Calculated properties

We ran HSE on tetragonal AuCu2Li (space group I-4m2) ((110) in-plane biaxial strain of +0.8%) and found that its near-Fermi-level density of states (DOS, window half-width ≈ 0.2 eV) is 0.218 states/eV per atom and its average Fermi velocity is 11.95 10⁵ m/s.
We ran HSE on trigonal Ca3Au2Zn2Sb4 (space group P-3m1) ((0001) in-plane biaxial strain of +1.2%) and found that its calculated band gap E_g is 0.00 eV.
When monoclinic vanadium(IV) telluride ((010) in-plane biaxial strain of +2%) is calculated with rev-vdW-DF2, the calculated band gap E_g is 0.00 eV.
We ran BLYP on monoclinic TiTa2Se4 (space group C2/m) and found that its near-Fermi-level density of states (DOS, window half-width ≈ 0.2 eV) is 0.536 states/eV per atom, its degree of spin polarisation around E_F is 39.49 % and its largest on-site spin moment is 1.075 μB.
We ran GGA-PBEsol on tetragonal Cd3Dy (space group I4/mmm) (+2.4% [110] uniaxial strain, lateral dimensions fixed) and found that its magnetic moment per atom is 0.00 μB per atom.
In experiments on HfN (B1, Fm-3m), the formation enthalpy is -88.2 kcal/mol (298 K). We ran GGA-PBEsol on HfN (space group P63/mmc) (started as P63/mmc) and found that its enthalpy of formation is -1.92 eV/atom.
When rhombohedral ordered Cd0.2Zn0.8S0.4Se0.6 (space group R3m) is calculated with r²SCAN, the atomic volume is 22.6 Å³/atom.
When Au2Al2SeS3 (space group C2) is calculated with PET-MAD-S 1.6 (machine-learned potential), the Voigt–Reuss–Hill shear modulus is 19.51 GPa, the Young's modulus E in the Hill approximation is 50.86 GPa, the ν (Hill average) is 0.303, the longitudinal acoustic velocity (polycrystalline average) is 3.398 km s⁻¹, the speed of sound (shear waves, polycrystal) is 1.806 km s⁻¹ and the Debye temperature (elastic) is 215.7 K.
When monoclinic Ti3VB4 (space group Cm) ([100] axis strained uniaxially by -0.75%) is calculated with optB88-vdW, the calculated band gap E_g is 0.00 eV.
When MnRu8Pt2Pd (space group Amm2) is calculated with r²SCAN (remark: not the ground state), the near-Fermi-level density of states (DOS, window half-width ≈ 0.4 eV) is 1.021 states/eV per atom, the degree of spin polarisation around E_F is -0.48 % and the largest on-site spin moment is 3.781 μB.
We ran r²SCAN on rhombohedral HfTa2NbC3 (space group R3m) and found that its enthalpy of formation is -0.69 eV/atom.
When tetragonal BaCuZnGe2 (space group I-4m2) is calculated with HSE, the atomic volume is 21.0 Å³/atom.
Experiment gives unstrained AgAlSe2 (I-42d) a volume of 23.83 Å³/atom (diffraction). When chalcopyrite silver aluminium diselenide ([110] axis strained uniaxially by +1.6%) is calculated with r²SCAN, the atomic volume is 24.7 Å³/atom.
We ran r²SCAN on CaAs4 (space group P21/c) and found that its conduction-band effective mass is 0.51 mₑ.
In experiments on C10H4N4S4 (P21/c), the volume is 13.06 Å³/atom (291 K, diffraction). We ran rVV10 on monoclinic C10H4N4S4 (space group P2_1/c) and found that its atomic volume is 12.7 Å³/atom.
We ran OFR2 on BaSbAsO6 (space group P-31m) and found that its hole effective mass (harmonic mean over directions) is 3.755 mₑ.
We ran r²SCAN on trigonal ordered MgSn2Se2.5Te0.5 (space group P3m1) (remark: doubtful: the gap is so narrow that the bands may be crossed or inverted) and found that its calculated direct band gap is 0.160 eV.
We ran HSEsol on tetragonal TaRh3 (space group I4/mmm) and found that its calculated band gap E_g is 0.00 eV.
When rhombohedral Cd3Zn4S5Se2 (space group R3m) is calculated with r²SCAN, the atomic volume is 22.8 Å³/atom.
We ran r2SCAN+D3(BJ) on 2H-tantalum disulphide (+2.4% [1-100] uniaxial strain, lateral dimensions fixed) and found that its ⟨d_NN⟩ is 2.471 Å, its shortest S–X distance (X in the first shell) is 2.471 Å and its longest center-to-vertex distance in the S coordination polyhedron is 2.489 Å.
When orthorhombic Ta3W2Co (space group Cmmm) (keeping the Ta3W2Mo lattice) is calculated with BEEF-vdW, the near-Fermi-level density of states (DOS, window half-width ≈ 0.4 eV) is 0.755 states/eV per atom, the degree of spin polarisation around E_F is 14.92 % and the largest on-site spin moment is 1.118 μB.
When orthorhombic GeSnC (space group Ima2) is calculated with PET-OMAD-S (machine-learned potential), the atomic volume is 17.7 Å³/atom.
When monoclinic ordered Cs2Cd0.5Zn0.5Si (space group C2/m) is calculated with r²SCAN, the conduction-band effective mass is 0.50 mₑ.
We ran PBEsol+SOC on monoclinic Nb2Co7 (space group C2/m) and found that its magnetic moment per atom is 0.61 μB per atom.